HSE06@PBE gives 3R-GaSe a calculated lowest direct bandgap of 1.399 eV. As measured, it has a band gap of 2.0 eV.
DFT (PBE) gives a (11-20) slab of AuScGe [P6_3mc] (thickness t = 8.7 Å) a surface energy of 1.24 J m-2.
DFT (PBEsol) predicts that Ni2Co2W3Fe [Cmm2] has a magnetic moment per atom of 0.26 μB/atom.
DFT (PBE) gives a Te_S center in galena (PbS) (1 of 16 replaced) a unit-cell parameter a of 6.048 Å, a doped-site bond distance d_avg, averaged over the 6 nearest neighbours of 3.143 Å and a per-atom volume change ΔV/V_0 of 1.988 %.
revPBE+D3(BJ) predicts that CaCuP [P63/mmc] has a formation energy per atom of -0.87 eV per atom.
DFT (PBE) predicts that LiSrN [P42/mmc] has a bulk elastic modulus of 54 GPa.
DFT (LDA) gives the (100) surface of Fe3Co [Pmma] (7.9 Å film) (remark: doubtful: it includes the strain energy of another functional's geometry) a surface energy of 3.27 J m-2.
DFT (PBE) predicts that a Nb_Mo center (site 2 of 2) in a sheet of ReMo2WS8 (25% Nb doping) has a workfunction of 4.58 eV.
DFT (PBEsol) predicts that Ga2Al2N3As [Pm] has a density of electronic states g(E) within roughly 0.4 eV on either side of the Fermi level of 0.029 states/eV per atom.
PBEsol+SOC gives a (11-20) slab of NbSc [P-6m2] (thickness t = 9.2 Å) a workfunction of 3.15 eV.
DFT (PBEsol) predicts that Ga4In2N3As3 [Cm] has a G_VRH of 35.64 GPa, an E_VRH of 92.68 GPa and a ν_VRH of 0.300.
PET-OMat-S+D3(BJ) (machine-learned potential) gives a neutral V_B center in Be2RbBO3F2 [R32] (36-atom simulation cell, with respect to the elemental phases) a formation enthalpy of 11.31 eV.
DFT (PBEsol) predicts that Au substituting for Pt in SrPt2 [Fd-3m] (1 in 16) (remark: doubtful: it includes the strain energy of another functional's geometry) has a substitution energy of 0.43 eV.
PET-OMat-S (machine-learned potential) gives a (100) slab of VYAs4 [Pmn2_1] (thickness t = 5.3 Å) a surface energy of 0.72 J m-2.
DFT (r2SCAN) gives the (010) surface of La2GaAl2As [Imm2] (4.3 Å film) (remark: doubtful: it includes the strain energy of another functional's geometry) a surface energy of 0.99 J m-2.
RPBE predicts that Pt substituting for Ni in Ni [Fm-3m] (1 in 27) (remark: doubtful: it includes the strain energy of another functional's geometry) has a substitution energy of -0.23 eV.
DFT (PBE) gives the (11-20) surface of Al3N2As [P3m1] (9.8 Å film) a workfunction of 3.75 eV.
DFT (LDA) gives TaPbPCl [P3m1] (remark: doubtful) a mean carrier speed at the Fermi energy of 5.014 10⁵ m/s.
PET-OMAD-S (machine-learned potential) predicts that LiScTe4 [P21/c] has a frequency of the lowest Γ-point optical mode (negative values denote imaginary frequencies) of 23.04 cm-1.
hybrid DFT (HSE06) gives the (110) surface of AlN [F-43m] (9.3 Å film) a calculated lowest direct bandgap of 4.184 eV. Measurements on AlN (F-43m) find a smallest direct gap of 5.93 eV (film, spectroscopic ellipsometry).
PET-OMat-S (machine-learned potential) gives Zr substituting for Y in LaYO3 [P3m1] (1 in 6) a substitution energy of 1.39 eV.
DFT (PBE) predicts that Sn substituting for In (site 1 of 2) in In2GaSb3 [P3m1] (1 in 8) (remark: doubtful: it includes the strain energy of another functional's geometry) has a substitution energy of 0.50 eV.
DFT (PBEsol) predicts that SnGe2SiO8 [P-1] has an effective mass of electrons of 0.26 m_0.
DFT (PBE) predicts that a neutral N interstitial in ZrSi5N8 [I-4] (28-atom cell, from the pure elements) has a formation enthalpy of 2.66 eV.